Calculated properties

Within HSE06@PBE, chlorargyrite (silver chloride) (strained +4.5% in shear between [001] and [110]) is found to have a theoretical direct gap E$_{g}$,dir of 4.109 eV. As measured, unstrained AgCl (Fm-3m) has a smallest direct gap of 5.15 eV.

PbSnSeTe (P4/mmm) was studied in vdW-DF2, where its V/N equals 35.9 Å^3/atom.

monoclinic ordered CsPbCl$_{1.5}$Br$_{1.5}$ (Cm) was studied in HSE06@PBE, where its theoretical band gap equals 2.12 eV. Measurements on CsPbCl1.5Br1.5 (alloy, Pnma) find a band gap of 2.72 eV.

Within GGA-PBEsol, rhombohedral ordered In$_{0.5}$Ga$_{0.5}$N (R$\bar{3}$m) (at a pressure of 4 GPa) is found to have a theoretical band gap of 0.60 eV. Experimentally, In0.5Ga0.5N (alloy, wurtzite, P63mc) has a band gap of 1.75 eV (film, 295 K, optical absorption).

Within GGA-PBE, cubic CoMnSr$_{2}$O$_{6}$ (Fm$\bar{3}$m) is found to have a magnetic moment per atom of 0.58 Bohr magnetons per atom.

rhombohedral ZnTi (R$\bar{3}$m) was studied in AM05, where its V/N equals 15.1 Å^3/atom.

TiVSi4 (F222) (at 6 GPa) was studied in GGA-PBE, where its V/N equals 13.0 Å^3/atom.

monoclinic WTiO$_{5}$ (Cc) was studied in vdW-DF, where its V/N equals 12.0 Å^3/atom.